First-principles data

When CdS4Zn3 [P3m1] is calculated with PET-OMat-S+D3(BJ) (machine-learned potential), the atomic volume is 20.8 Å³ per atom. We ran PW91 on beta-brass (CuZn) [Pm-3m] and found that its atomic volume is 12.6 Å³ per atom. Experimentally, it has a volume of 12.77 Å³/atom (diffraction). We ran SevenNet-l3i5 (machine-learned potential) on AsIn3P2 [P3m1] and found that its atomic volume is 27.5 Å³ per atom. When AgCa [Cmcm] is calculated with r2SCAN meta-GGA, the atomic volume is 26.9 Å³ per atom. Measurements on it find a volume of 27.22 Å³/atom (diffraction). We ran DFT (PBEsol) on FeB-type HfSi [Pnma] and found that its atomic volume is 16.8 Å³ per atom. In the lab, it shows a volume of 16.97 Å³/atom (diffraction). When GeSi7 [Cmm2] is calculated with DFT (PBE), the atomic volume is 22.0 Å³ per atom. We ran SevenNet-l3i5 (machine-learned potential) on BaNaP [P-62m] and found that its atomic volume is 29.1 Å³ per atom. In the lab, BaNaP (P-62m) shows a volume of 28.37 Å³/atom (diffraction). When Bi2CdSi [I-42d] is calculated with SevenNet-0 (machine-learned potential), the atomic volume is 34.9 Å³ per atom. When AlAs [Cmc21] is calculated with GFN1-xTB (tight binding), the atomic volume is 21.7 Å³ per atom. When AlAs (F-43m) is measured, the volume is 22.67 Å³/atom (diffraction). When NiRuSi2 [Pmn2_1] is calculated with DFT (PBEsol), the atomic volume is 12.6 Å³ per atom. When zinc-blende InP [F-43m] is calculated with DFT (PBE), the atomic volume is 26.4 Å³ per atom. Measurements on it find a volume of 25.27 Å³/atom (diffraction). When NTaTi [Cmmm] is calculated with PET-OMat-S (machine-learned potential), the atomic volume is 13.0 Å³ per atom.